DFT results

PaNa3F8 in I4/mmm by HSE06 => calculated least direct gap 6.66 eV
MnLiNaSe2 in P3m1 by r2SCAN+rVV10 => largest atomic moment 4.22 μB, magnetisation 0.00 T, lead of parallel spins over the best other order -73 meV per magnetic atom
MgNa2F4 in Fd-3m by r2SCAN => volume 12.8 Å³ per atom
Mg5BaSb4 in P-3m1 by HSEsol => formation energy -0.70 eV per atom
Cu3FeS8 in P2/m by PBE => magnetic moment 0.00 μB per atom
ZnNaAs in P-6m2 by r2SCAN+rVV10 => magnetic moment 0.00 μB per atom
V2MnO5 in P-1 by r2SCAN+U => formation energy -2.37 eV per atom
CoRb2I4 in P21/m by r2SCAN+U+rVV10 => largest atomic moment 2.58 μB, magnetisation 0.00 T, lead of parallel spins over the best other order -3 meV per magnetic atom
Pb6GdLi in P63/mmc by r2SCAN => formation energy -0.26 eV per atom
Zn8Ni8Mg6Ge7 in Fm-3m by r2SCAN => magnetic moment 0.00 μB per atom
orthorhombic FeTmO3 by r2SCAN => volume 10.9 Å³ per atom; vs experiment: volume = 11.10 Å³/atom (diffraction)
Ni4MgLiGe2 in P4/mmm by r2SCAN => magnetic moment 0.00 μB per atom
FeOF in Pmn21 by PBE => magnetic moment 0.00 μB per atom
Na2CuBe3P3 in R3m by PBEsol => density 2.70 g/cm³
HfLuSbO6 in P321 by r2SCANh => formation energy -2.98 eV per atom
Ni3Mn3As2 in R3m by r2SCAN (remark: the magnetic order is undecided) => largest atomic moment 3.83 μB, magnetisation 0.00 T, size of the spin polarisation at Fermi level 0.0 %, lead of parallel spins over the best other order -3 meV per magnetic atom
Ga9Sr2Li8 in R-3m by r2SCAN => volume 18.7 Å³ per atom
V2TiGe3Sb3 in P4/nmm by r2SCAN => formation energy -0.26 eV per atom
Au3CsTe2 in P-3m1 by HSE06 => calculated band gap 2.47 eV
Sc3Ni3AlSi2 in P-62m by r2SCAN => magnetic moment 0.00 μB per atom
MgRbAs in P4/nmm by HSE06 => calculated least direct gap 1.95 eV
ZrCaTeO6 in P312, compare: mixture by PBEsol => volume in PBEsol 13.64 Å³ per atom, formation energy in PBEsol -2.369 eV per atom
AlIr3Np2 in P63/mmc by r2SCAN => density 16.70 g/cm³, energy above competing phases -63 meV/atom, cohesive energy 6.51 eV/atom, states at Fermi level 0.68 per eV per atom
FeKO2 in Ama2 by r2SCAN+U => calculated band gap 3.30 eV
ReMn2O6 in P42/mnm by r2SCAN => density 6.95 g/cm³, energy above competing phases 33 meV/atom, cohesive energy 5.36 eV/atom, states at Fermi level 0.18 per eV per atom
Al2ClF5 in Cmcm by r2SCAN+rVV10 => bulk modulus 30 GPa
ThCs2Cl6 in Fm-3m by r2SCAN => magnetic moment 0.00 μB per atom
ZnKSb in P63/mmc by optB86b-vdW => magnetic moment 0.00 μB per atom
Ga2BO3F3 in R32 by DD-r2SCANH with spin-orbit coupling => calculated band gap 9.00 eV
CsAsF6 in R-3 by r2SCAN+rVV10 => magnetic moment 0.00 μB per atom
NbTiBO in Cmcm by PBE => shear modulus 133 GPa, Young's modulus 336 GPa
K3CoO2 in P42/mnm by PBE => density 2.58 g/cm³, energy above competing phases 16 meV/atom, cohesive energy 3.36 eV/atom